Calculated properties

Compound	Space group	Case	Functional	Volume [A^3/atom]	observed
monoclinic Mg₃MnO₄	C2/m, #12	+1.5% uniaxial strain along [001]	PET-OMat-S (machine-learned potential)	10.2	-
orthorhombic ordered Sn₀.₅Ge₀.₅O₂	Cmmm, #65	-	GGA-PBE	11.1	-
orthorhombic PbPdS₂	Imma, #74	-	r²SCAN	22.4	-
rhombohedral ordered HgS₀.₅Se₀.₅	R3m, #160	-	Stillinger-Weber (force field)	26.6	-
half-Heusler lithium zinc nitride	-	-	GGA-PBE	10.0	volume = 9.67 Å³/atom (diffraction)
trigonal InPN₂	P3m1, #156	-	PET-OMAD-S (machine-learned potential)	14.0	-
orthorhombic MgSn₂O₅	Cmcm, #63	-	GGA-PBEsol	13.0	-
monoclinic Hf₂Nb₂Mo₂C₅	Cm, #8	-1.6% biaxial strain in the (001) plane	GGA-PBEsol	11.7	-
rhombohedral ordered AlP₀.₈₇₅As₀.₁₂₅	R3m, #160	+1.5% biaxial strain in the (0001) plane	PET-OMAD-S (machine-learned potential)	21.2	-
TlBiS2	P63/mmc	-	LDA	25.5	TlBiS2 (R-3m): volume = 26.59 Å³/atom (295 K, diffraction)
monoclinic IrV₃O₈	C2/m, #12	-	r²SCAN	10.0	-
trigonal CaZn₂Sb₂	P-3m1, #164	-	PET-MAD-S 1.6 (machine-learned potential)	25.5	volume = 25.50 Å³/atom (diffraction)
orthorhombic ordered CdS₀.₅Se₀.₂₅Te₀.₂₅	Pmmm, #47	-	r²SCAN	23.1	-
hexagonal LaPt₅	P6/mmm, #191	-	GGA-PBEsol	18.3	volume = 18.42 Å³/atom (diffraction)
rhombohedral Li₄Fe₃CoO₈	R-3m, #166	-	PET-OMat-S (machine-learned potential)	9.1	-
rhombohedral SnGeSi₁₂	R3m, #160	-	AM05	21.4	-